Calculated properties

| crystal | space group | system | functional | remark | result | observed |
|---|---|---|---|---|---|---|
| Ti-In compound Ti3In | I4/mmm, No. 139 | +2% uniaxial strain along [001] | DFT-r2SCAN | - | atomic volume 18 Å³ per atom | - |
| TeSe3O8 | Pm, No. 6 | - | DFT-PBEsol | doubtful | conduction-band effective mass 1.50 m_e | - |
| Mg-Ti-Ir compound MgTi2Ir | Fm-3m, No. 225 | - | DFT-PBEsol | - | atomic volume 16 Å³ per atom | - |
| cubic SrF2 | Fm-3m | +4.5% shear strain between [001] and [110] | DFT-PBEsol | - | energy relative to the unstrained structure 2.928 meV atom⁻¹; shearing stress 1.409 GPa | - |
| Ba4PdPt3Te4 (barium palladium platinum telluride) | C2, No. 5 | - | DFT-HSE06 | - | E_form -1.4 eV/atom | - |
| pyrochlore Lu2V2O7 | Fd-3m, No. 227 | -2.4% uniaxial strain along [110] | DFT-HSE06 | - | total magnetic moment per atom 0.2 Bohr magnetons per atom | unstrained Lu2V2O7 (pyrochlore, Fd-3m): saturation moment per atom = 0.169 μB (4.2 K) |
| Hf-Co-Al compound Hf2Co3Al | R-3m, No. 166 | - | PET-OMat-S (machine-learned potential) | - | E_form -0.5 eV/atom | - |
| LaBiO2I2 | P4mm | - | DFT-HSE06 | - | calculated lowest direct band-gap energy E_dir 2.822 eV; direction-averaged hole mass mh (harmonic mean) 0.695 m_e | - |
| KAg2AsCl6 | R-3, No. 148 | - | optB86b-vdW | doubtful: it includes the strain energy of another functional's geometry | E_form -1.0 eV/atom | - |
| Zr2SnS5Se | P3m1, No. 156 | at 2 GPa | rVV10 | - | lowest zone-center optical phonon frequency (negative if imaginary) 30.54 cm⁻¹ | - |
| Ga2B2P3Sb | R3m, No. 160 | - | MACE-MPA-0 (machine-learned potential) | - | atomic volume 18 Å³ per atom | - |
| tantalum pentoxide | Cmmm, No. 65 | +3.6% biaxial strain in the (100) plane | DFT-HSE06 | - | atomic volume 14 Å³ per atom | unstrained Ta2O5 (Pmmm): volume = 12.73 Å³/atom (diffraction) |
| Cs3KMoWO8 | P3m1, No. 156 | - | DFT-r2SCAN | doubtful | direction-averaged hole mass mh (harmonic mean) 5.035 m_e | - |
| tetragonal barium metaplumbate | I4/mcm, No. 140 | -2% biaxial strain in the (100) plane | optPBE-vdW | - | energy relative to the unstrained structure 8.106 meV atom⁻¹; mean in-plane stress σ∥ (positive = tensile) -3.898 GPa | - |
| Pb2C (lead carbide) | I-4m2, No. 119 | - | DFT (LDA) | - | E_form 1.1 eV/atom | - |
| Ba4BiAs3O10 | P1, No. 1 | - | DFT-r2SCAN | - | bulk modulus B 46 GPa | - |
| Mg2Ni3Si Laves phase | - | - | DFT-PBEsol | - | average DOS within approximately ±0.2 eV of the Fermi level 0.383 states/eV per atom; Voigt–Reuss–Hill shear modulus 80.76 GPa; E_VRH 202.9 GPa; elastic stiffness c11 248.8 GPa; elastic stiffness c12 72.32 GPa; elastic stiffness c13 81.05 GPa | - |
| fluorite-type PtGa2 | Fm-3m, No. 225 | +2% uniaxial strain along [001] | MS-B86bl | - | average DOS within approximately ±0.2 eV of the Fermi level 0.370 states/eV per atom; average Fermi velocity 10.76 10⁵ m/s; intraband plasma frequency ωp (isotropic average) 8.336 eV; unscreened plasma energy in the basal plane 8.184 eV; intraband plasma frequency ωp (E ∥ c) 8.632 eV; direction-averaged ρλ 8.097 10⁻¹⁶ Ω m² | - |
| Ba3AsBr3 | Pm-3m, No. 221 | on the lattice of Sr3AsBr3 | r2SCAN+D3(BJ) | - | calculated lowest direct band-gap energy E_dir 0.678 eV | - |
| Zr2SnAsTe2 | P-4m2, No. 115 | - | rVV10 | - | calculated band gap Eg 0.0 eV | - |
| RbPBr6 | C2/m | +3% biaxial strain in the (001) plane, other dimensions held | DFT-r2SCAN | - | energy relative to the unstrained structure 2.930 meV atom⁻¹; mean in-plane stress σ∥ (positive = tensile) 0.401 GPa | - |
| wurtzite boron phosphide | - | +1.6% uniaxial strain along [11-20], other dimensions held | DFT-r2SCAN | - | mean nearest-neighbour distance 1.961 angstrom; shortest B–neighbor distance in the first coordination shell 1.961 angstrom; maximum first-shell bond length around boron 1.982 angstrom | - |
| InGa2P2Bi | Cm, No. 8 | - | DFT-r2SCAN | - | mean distance d_avg of the 4 nearest atoms from the Bi site 2.738 angstrom | - |
| SnPb4Se2Te3 | R3m, No. 160 | - | DFT-r2SCAN | - | direction-averaged hole mass mh (harmonic mean) 0.155 m_e | - |
| MgCuZn3O5 (magnesium copper zinc oxide) | Imm2, No. 44 | - | DFT-PBEsol | - | atomic volume 12 Å³ per atom | - |
| Na2ScSbS4 | P2/m | - | MACE-MPA-0 (machine-learned potential) | without LO-TO splitting | ω_max(Γ) 276 cm⁻¹ | - |
| pyrochlore calcium pyrotantalate | - | -4.5% uniaxial strain along [111], other dimensions held | DFT-PBEsol | - | energy relative to the unstrained structure 25.91 meV atom⁻¹; σ (uniaxial, tension positive) -14.70 GPa | - |
| In-Ti-Ga compound InTiGa2 | P4/mmm, No. 123 | - | AM05 | - | E_form -0.2 eV/atom | - |
| Rb2AcYTe4 (rubidium actinium yttrium telluride) | P2/m, No. 10 | - | DFT-PBEsol | - | E_form -1.4 eV/atom | - |
| copper aluminum diselenide | P3m1, No. 156 | - | r2SCAN+SOC | - | atomic volume 22 Å³ per atom | CuAlSe2 (I-42d): volume = 21.54 Å³/atom (diffraction) |
| TaMoS3Te | P3m1, No. 156 | +1% biaxial strain in the (0001) plane | r2SCAN+SOC | doubtful: a missing or small moment may come from starting with too little spin, or none | total magnetic moment per atom 0.0 Bohr magnetons per atom | - |
| K5H4F | R-3m, No. 166 | - | DFT-PBEsol | - | elastic stiffness c13 10.15 GPa; elastic stiffness c33 31.89 GPa; elastic stiffness c44 13.41 GPa; ν (Hill average) 0.214; longitudinal acoustic velocity (polycrystalline average) 4.440 km s⁻¹; shear sound speed (polycrystalline) 2.678 km s⁻¹ | - |